Calculated properties

tetragonal TaNi2Cu in P4/mmm / DFT (PBEsol) / lowest zone-center optical phonon frequency (negative if imaginary) 123.6 cm⁻¹
tetragonal ZnRu2B2 in P4/mbm / r2SCAN meta-GGA / near-Fermi-level density of states (DOS, window half-width ≈ 0.2 eV) 0.354 states/eV per atom
tetragonal Ba2HfSe4 in I4/mmm, under biaxial strain of +1.5% in the (001) plane / PBEsol+D3(BJ) / lowest zone-center optical phonon frequency (negative if imaginary) -35.07 cm⁻¹
tetragonal YHf2TaO8 in I-4m2, cell parameters taken from YGe2TaO8 / HSE06 hybrid DFT / calculated minimum direct band gap 5.069 eV
Sr2Pd2SbAs in C2/m / optB88-vdW / ΔH_f -0.89 eV/atom
AuGaI4 in I-4 / DFT (PBEsol) (remark: without LO-TO splitting) / top zone-centre optical mode 210 cm⁻¹
monoclinic ordered Cd0.5Zn0.5Se0.25Te0.75 in Cm / r2SCAN meta-GGA (remark: doubtful) / average high-frequency dielectric constant 7.538 / n_avg (long-wavelength limit, mean over directions) 2.745
rhombohedral BiScF6 in R-3 / DFT (PBEsol) / elastic tensor component C33 34.32 GPa / elastic tensor component C44 18.04 GPa / Poisson's ratio ν_H in the Hill approximation -0.068 / isotropic aggregate V_P 2.568 km s⁻¹ / polycrystalline transverse sound velocity 1.872 km s⁻¹ / Debye temperature derived from elastic moduli 225.4 K
MgZnO2 in Pmmn / DFT-LDA / volume per atom 9.2 Å³/atom
matlockite-type BaFBr in P4/nmm / vdW-DF-C09 / calculated minimum direct band gap 5.131 eV; vs measured: optical gap 7.6 eV (excitation spectrum threshold)
rhombohedral NaFeO3 in R-3c, cell parameters taken from NaRuO3 / r2SCAN meta-GGA (remark: doubtful: the cells may differ in a second way, such as a distortion that only some of them made, so their differences needn't come from the stated change) / maximum spin magnetic moment on a single atom 3.029 μB
tetragonal CaPdCuP2 in I-4m2 / SG4 / near-Fermi-level density of states (DOS, window half-width ≈ 0.2 eV) 0.211 states/eV per atom
rhombohedral Ba2PdCu in R3m / r2SCAN meta-GGA / electrical resistivity at 300 K 29.8 μΩ cm
rhombohedral KNa2Au3SbP in R3m, under biaxial strain of +0.8% in the (0001) plane / PET-OMat-S (machine-learned potential) / lowest zone-center optical phonon frequency (negative if imaginary) 33.66 cm⁻¹
HfNbSe2Te2 in P-3m1 / r2SCAN+rVV10 / ΔH_f -1.03 eV/atom
trigonal Pb2CdI6 in P-31m / PET-OMAD-S+D3(BJ) (machine-learned potential) / volume per atom 36.2 Å³/atom
monoclinic Sn2HgO2Cl2 in C2/m / DFT (PBEsol) / ΔH_f -1.00 eV/atom
Ga3AlBSb5 in R3m / PET-MAD-S 1.6 (machine-learned potential) / ΔH_f -0.03 eV/atom
Y2ScGaN in P4/mmm / PET-MAD-S 1.6 (machine-learned potential) / bulk elastic modulus 84 GPa
orthorhombic In4N3As in Pmm2 / HSE06 hybrid DFT / ΔH_f 0.12 eV/atom
orthorhombic Ga5PBi3Sb in Imm2 / r2SCAN meta-GGA / ΔH_f -0.10 eV/atom
L10 MnAl, under biaxial strain of -2.4% in the (110) plane / HSE06 hybrid DFT (remark: doubtful; without LO-TO splitting) / top zone-centre optical mode 283 cm⁻¹
Pt3Pd2 in P-3m1 / LAK / near-Fermi-level density of states (DOS, window half-width ≈ 0.2 eV) 1.685 states/eV per atom
cubic Ba2InSbO6 in Fm-3m / OFR2 / ΔH_f -2.28 eV/atom
rhombohedral ordered HgS0.25Se0.25Te0.5 in R-3m, under 1.5 GPa pressure / PET-MAD-S 1.6 (machine-learned potential) / lowest zone-center optical phonon frequency (negative if imaginary) -84.38 cm⁻¹
rhombohedral Al7P2As3Sb2 in R3m / r2SCAN meta-GGA / volume per atom 23.9 Å³/atom
rhombohedral ZnZrO3 in R-3 / r2SCAN meta-GGA / m_e* 1.98 m_0
trigonal Ti3Se4Te2 in P3m1 / optB88-vdW / volume per atom 24.0 Å³/atom
monoclinic Sc6As2PSe3 in C2/m / HSE06 hybrid DFT / calculated E_gap 0.00 eV
Ti6InGa in P-6m2 / HSE06 hybrid DFT / volume per atom 17.0 Å³/atom
trigonal Ga2AlN3 in P-3m1 / HSE03 / calculated minimum direct band gap 3.794 eV; vs measured: Ga2AlN3 (alloy, P63mc): band gap 4.09 eV (film, photoluminescence peak)
AgPdSn in Cm, on the lattice of AgInSn / DFT (PBEsol) / near-Fermi-level density of states (DOS, window half-width ≈ 0.2 eV) 0.493 states/eV per atom / average electron speed at the Fermi level 5.924 10⁵ m/s / Drude plasma energy ħω_p averaged over directions 5.202 eV / mean ρ_0 × λ over crystal directions 13.60 10⁻¹⁶ Ω m²